First-principles data

With HSE, we obtain for Au$_2$SeCl$_2$ (#2) a calculated bandgap energy of 0.49 eV.

Calculations on the (010) surface of Ba2SrAg (Pnma) (16.6 Å film) with HSE yield a calculated bandgap energy of 0.00 eV.

Calculations on ScAgZn2 (F-43m) with HSE yield a calculated bandgap energy of 0.00 eV.

With PBEsol+D3(BJ), we obtain for a free-standing 2D crystal of SbP (#160) (3-layer) a calculated bandgap energy of 0.00 eV.

Calculations on a (10$\bar{1}$1)-oriented slab of IrRh$_2$In$_4$ (ca. 8 Å thick, in the ordered crystal's own setting, outermost In sites occupied by Al) with HSE yield a calculated bandgap energy of 0.00 eV.

Calculations on the (010) face of ordered Mg$_{0.5}$Cd$_{0.5}$Te (#12) (4.2 Å thick layer) with HSE yield a calculated bandgap energy of 1.79 eV.

With TASK, we obtain for the (100) face of B$_3$N$_2$P (#119) (5.5 Å thick layer) a calculated bandgap energy of 0.62 eV.

Calculations on the (010) surface of SnGeSeTe (Cc) (12.6 Å film) with HSE yield a calculated bandgap energy of 0.87 eV.

Calculations on HgZn3STe3 (P3m1) with r2SCAN+D3(BJ)+SOC yield a calculated bandgap energy of 0.00 eV.

With HISS, we obtain for the (010) face of Mg$_2$CdO$_3$ (#9) (10.1 Å thick layer) a calculated bandgap energy of 3.97 eV.

With HSE, we obtain for Pd$_2$Se$_3$ (#60) a calculated bandgap energy of 0.00 eV.

With GGA-PBEsol, we obtain for MgCd₃SeSTe₂ (Cm, no. 8) a calculated bandgap energy of 0.81 eV.

Calculations on CoAsS (#31) with HSE yield a calculated bandgap energy of 0.79 eV. Experimentally, CoAsS (cobaltite, Pca21) has a band gap of 0.5 eV.

Calculations on ScSbTe$_3$ (#62) with r²SCAN yield a calculated bandgap energy of 0.86 eV.

Calculations on the (100) face of ordered Ga$_{0.8}$Al$_{0.2}$Sb (#119) (8.7 Å thick layer) with HISS yield a calculated bandgap energy of 1.38 eV. When Ga0.8Al0.2Sb (alloy, F-43m) is measured, the band gap is 0.94 eV (300 K, cast ingot, p-type 8.6e17 to 2.8e18 cm-3, optical).

With r²SCAN, we obtain for a sheet of TiS2 (P63mc) (2 layers) a calculated bandgap energy of 0.22 eV. Measurements on TiS2 (P-3m1) find a band gap of 1.0 eV (film, 1 layer, ARPES).

With r²SCAN, we obtain for the (11-20) surface of LaYCu2O4 (P-3m1) (9.2 Å film) a calculated bandgap energy of 2.21 eV.

With GGA-PBEsol, we obtain for V$_4$Ru$_8$Ga$_3$Si (#47) a calculated bandgap energy of 0.00 eV.

With HSEsol, we obtain for the (010) face of orthorhombic BaVS$_3$ (11.4 Å thick layer) a calculated bandgap energy of 0.00 eV.

With r²SCAN, we obtain for Rb$_2$In$_2$As$_2$O (#12) a calculated bandgap energy of 1.25 eV.

With HSE12s, we obtain for the (10$\bar{1}$0) face of VIr$_3$ (#194) (9.4 Å thick layer) a calculated bandgap energy of 0.00 eV.

With r²SCAN, we obtain for the (110) face of HfTiFeIr (#216) (4.4 Å thick layer) (remark: doubtful) a calculated bandgap energy of 0.00 eV.

Calculations on the (010) surface of MnCoB2 (Pmc21) (7.9 Å film) with HSE yield a calculated bandgap energy of 0.00 eV.

With evGW0@r2SCAN, we obtain for Ga$_3$AlPN$_2$As (#6) a calculated bandgap energy of 0.86 eV.

Calculations on a (10$\bar{1}$0)-oriented slab of MgY$_3$N (approx. thickness: 8 Å, orientation: {211} (parent cubic basis)) with vdW-DF-cx yield a calculated bandgap energy of 0.00 eV.

Calculations on a free-standing 2D crystal of SnAs (#160) (1 ML) with HSEsol+SOC yield a calculated bandgap energy of 1.71 eV.

With r²SCAN, we obtain for the (100) face of AgAlS$_2$ (#33) (13.2 Å thick layer) a calculated bandgap energy of 2.25 eV. Experimentally, bulk AgAlS2 (chalcopyrite, I-42d) has a band gap of 3.13 eV.

With GW (G0W0@r2SCAN), we obtain for In2TeSe (P-3m1) a calculated bandgap energy of 1.14 eV.

With BLYP, we obtain for the (001) face of OsGa$_2$ (#70) (8.7 Å thick layer) a calculated bandgap energy of 0.00 eV.

With BLYP, we obtain for the (001) face of RhCo (#141) (12.9 Å thick layer) a calculated bandgap energy of 0.00 eV.

With HSE, we obtain for a (001)-oriented slab of Ir$_2$In$_5$ (around 11 Å in thickness) a calculated bandgap energy of 0.00 eV.

With HSE, we obtain for the (001) face of TaPt$_3$Ni (#15) (8.9 Å thick layer) a calculated bandgap energy of 0.00 eV.